Calculated properties

compound  space group  case  lab value  method  remark  result
Hf3NbCN2  Imm2  (010) surface, 6.8 Å film  -  GAM  doubtful: it includes the strain energy of another functional's geometry  specific surface energy 1.27 J m-2
MgGaAs  C2  -  -  r²SCAN+rVV10  -  calculated minimum direct band gap 0.631 eV
Ba3SiO5  I4/mcm  Na substituting for Si, 1 in 4  -  r²SCAN  -  substitutional energy 11.68 eV
Y6C2NTe3  C2/m  (010) surface, 11.3 Å film  -  SOGGA  -  calculated E_gap 0.00 eV
ordered In0.5Ga0.5P0.5As0.5  P2221  -  -  r²SCAN  -  lattice parameter a 5.767 Å; b-axis length 5.818 Å; unit-cell parameter c 5.762 Å
Pt3Si  I4/mcm  -  -  r²SCAN+SOC  -  calculated E_gap 0.00 eV
dittmarite-type KH2MnPO5  -  (100) surface, 11.3 Å film  -  PBEsol+U  not the ground state  net magnetization 0.50 μ_B/atom
ScSbS3  P21/m  -  -  PET-MAD-S 1.6+D3(BJ) (machine-learned potential)  -  atomic volume 23.1 Å³ per atom
Ta5Rh4Pt  P4/mmm  (101) surface, 5.6 Å film  -  HSE  doubtful: it includes the strain energy of another functional's geometry  specific surface energy 2.82 J m-2
Mg6STeSe4  C2/m  -  -  HSE  -  calculated E_gap 2.25 eV
AgBiSnS4  Imma  -  -  HSE  -  calculated max. energy gap near E_F 0.936 eV; calculated occupied-unoccupied gap 0.936 eV
Mn5FeCo4  P4/mmm  -  -  r²SCAN  doubtful  enthalpy of formation -0.08 eV/atom
V2CoRu  P4/mmm  -  -  r²SCAN  doubtful: the cells may be in different spin or electronic states, so their differences needn't come from the stated change  mixing energy relative to VRu and VCo in the Pm-3m structure -17.70 meV per atom
BaAu2SnS4  I222  (010) surface, 11.5 Å film  -  HISS  -  IP 6.86 eV
tetragonal LaVO4  I41/amd  K(V), 1 in 6  undoped LaVO4 (monoclinic monazite, P21/c): band gap 3.5 eV (powder)  HSE  doubtful  calculated max. energy gap near E_F 2.442 eV
VOCl  Pmmn  2D sheet, 2 layers  -  LDA  -  work function Φ 5.41 eV
Ta4VMoC4  P-1  v(C)^0 (next to 1 Mo, 3 Ta and 2 V), 30-atom cell  -  HSE  -  density of states within about 0.4 eV of the Fermi energy 0.319 states/eV per atom
TaRu3Ge2  P4/mmm  -  -  GGA-PBEsol  -  enthalpy of formation -0.31 eV/atom
Hf2Ta2CN3  P-3m1  (11-20) surface, 6.1 Å film  -  HSE  doubtful: it includes the strain energy of another functional's geometry  specific surface energy 2.78 J m-2
SnGe10Si  Cm  Si(i)^0, 36-atom cell, from the pure elements  -  MS-B86bl  doubtful: it includes the strain energy of another functional's geometry  formation energy 3.05 eV
Ag9Cu  Pmmm  (110) surface, 9.3 Å film  -  EAM (force field)  -  specific surface energy 0.86 J m-2
AgNCO  P21/m  -  -  HSE  -  calculated max. energy gap near E_F 4.446 eV; calculated occupied-unoccupied gap 4.446 eV
PbCd3Se2Te2  Cm  As substituting for Te (next to 4 Cd), 1 in 8  -  GGA-PBEsol  doubtful: this method may have relaxed the cell to another structure than the given one  calculated max. energy gap near E_F 0.658 eV
Ca2RhAl3  P63/mmc  -  -  PET-OMat-S (machine-learned potential)  -  bulk modulus B_0 67 GPa